First-principles data

We ran r²SCAN, for the best-conducting or the mean polarisation on Sc3ZnC in Pm-3m (wavelength: 633, thickness: 10) and found that its E_pl of the lowest plasmon mode (best-conducting or average polarization) is 14.17 eV.
When NaLi2Sb in Fm-3m is calculated with r²SCAN, the optical dielectric constant is 7.73.
When Li2SrO2 in P-3m1 is calculated with r²SCAN+rVV10, the magnetization M is 0.00 μ_B/atom.
We ran GGA-PBEsol on Mg3AuAl2 in Pmma (wavelength: 250, thickness: 10) and found that its minimum principal-axis plasma energy ħω_p,min is 5.87 eV, its second-largest principal plasma energy ħω_p as a fraction of the largest is 0.99, its R at 250 nm is 75 %, its LSPR quality factor −ε′/ε″ (λ = 250 nm) is 2.45, its CIELAB L* is 93 and its CIE a* is 0.00.
When Cs2SeF6 in P-3m1 is calculated with HSE, the calculated band gap E_g is 5.47 eV.
We ran r²SCAN+rVV10 on NbS2Cl2 in Cc and found that its magnetization M is 0.00 μ_B/atom.
When Hf2Nb5Ag in P4/mmm is calculated with r²SCAN, the calculated band gap E_g is 0.00 eV.
We ran r²SCAN+rVV10 on RbPb2Cl5 in I4/mcm and found that its atomic volume is 27.8 Å³/atom.
When Sr3PbS4 in Pm-3m is calculated with r²SCAN, the CBM effective mass is 0.24 m_e.
When Li4MnZr2Br12 in Cmmm is calculated with r²SCAN+rVV10 (remark: the magnetic order is undecided), the max. atomic moment is 4.49 μB, the net magnetization is 0.12 T and the E(lowest non-FM order) − E(FM) is 0.0 meV per magnetic atom.
When L10 PtCd is calculated with r²SCAN, the density is 15.01 g/cm^3, the decomposition energy (negative if stable) is -56 meV per atom, the cohesive energy per atom is 3.78 eV per atom and the DOS at the Fermi level is 0.26 per eV per atom.
We ran r²SCAN+rVV10 on K3F7 in C2/m and found that its atomic volume is 15.0 Å³/atom.
When KLiSe in P4/nmm is calculated with r²SCAN+rVV10, the atomic volume is 23.9 Å³/atom. Experimentally, KLiSe (P4/nmm) has a volume of 24.62 Å³/atom (diffraction).
When MnAl2 in I4/mmm is calculated with r²SCAN, the formation energy from the elements is -0.20 eV per atom.
We ran HSE on LiBiOBr2 in P4/nmm and found that its calculated smallest direct gap is 3.33 eV.
When RaB2C2 in I4/mcm is calculated with r²SCAN (remark: without LO-TO splitting), the highest phonon wavenumber at q = 0 (without LO–TO splitting) is 1207 cm^-1.
We ran r²SCAN on CoNiBeSi in P42/mmc and found that its atomic volume is 9.7 Å³/atom.
We ran r²SCAN on hexagonal vanadium diboride and found that its formation energy from the elements is -0.77 eV per atom. Experimentally, VB2 (P6/mmm) has a formation enthalpy of -203.8 kJ/mol, or -0.7041 eV/atom (hexagonal, 298 K).
When Tl3SeI in Cmcm is calculated with r²SCAN+rVV10, the highest hole effective mass in any crystal direction is 2.41 m_e, the separation ΔE between the top valence band and the next lower band at the hole band edge is 0.16 eV, the smallest splitting between the lowest and next conduction bands near the conduction band minimum is 0.77 eV, the minimum splitting between the top two valence bands near the VBM is 0.00 eV and the average effective mass of the heavier carrier is 0.29 m_e.
When NaTi2N3 in Cmc21 is calculated with r²SCAN, the formation energy from the elements is -1.42 eV per atom.
When HfCoH3 in Cmcm is calculated with r²SCAN, the magnetization M is 0.00 μ_B/atom.
We ran r²SCAN on Ti3Ni3Sb4 in I-43d and found that its magnetization M is 0.00 μ_B/atom.
When KSrP in P-62m is calculated with r²SCAN+rVV10, the density is 2.93 g/cm^3 and the cohesive energy per atom is 2.90 eV per atom.
We ran r²SCAN+rVV10, from the optical spectrum on Sr3In2Ge in Cmcm and found that its Drude plasma frequency is 2.48 eV.